DFT results

hexagonal YAlO₃ (P6₃/mmc)
functional: DFT-r2SCAN
energy of cohesion: 6.77 eV atom⁻¹

half-Heusler ErPdBi
functional: HSE06+D3
enthalpy of formation: -1.18 eV atom⁻¹

chalcopyrite CuGaSe2 (I-42d)
functional: rVV10
cell parameter a: 5.714 Å
length of lattice vector c: 11.343 Å
experimental value: a = 5.618 Å

D022 NbAl₃
functional: AM05
enthalpy of formation: -0.43 eV atom⁻¹

xenotime HoPO₄
functional: revTPSS
stiffness matrix element C33: 368 GPa
stiffness matrix element C44: 75.5 GPa
stiffness matrix element C66: 17.5 GPa

Sr₄V₂O₄(Se₂O₅)(SeO₃)₄ (Fdd2)
functional: vdW-DF3-opt2
cell parameter a: 12.153 Å
lattice parameter b: 25.003 Å
length of lattice vector c: 12.731 Å
experimental value: a = 12.158, b = 25.161 Å (single crystal, 296 K, single-crystal X-ray diffraction, on the paper's own axes)

Sr-åkermanite (Sr2MgSi2O7) (P-421m)
functional: DFT-PBE
enthalpy of formation: -2.98 eV atom⁻¹
experimental value: formation enthalpy = -921.74 kcal/mol (298 K)

fluorite-type SrCl₂ (Fm3̄m)
functional: DFT-PBEsol
B_0: 38 GPa
experimental value: bulk modulus = 36.2 GPa

CsCl-type LaMg
functional: BLYP
cell parameter a: 4.023 Å
experimental value: a = 3.965 Å (CsCl type, 298 K)

Ba₆Al₄(B₆O₁₃)(B₆O₁₄)(BO₃)₂ (P1̄), r²SCAN-relaxed geometry
functional: HISS
calculated lowest direct bandgap: 7.17 eV

Cu2MnAl Heusler alloy (Fm-3m)
functional: optB86b-vdW
average volume per atom: 12.8 Å³/atom
experimental value: volume = 13.17 Å³/atom (diffraction)

Eu2W3O12 (C2/c)
functional: revPBE+D3
remark: D3 may have made this false
enthalpy of formation: -2.35 eV atom⁻¹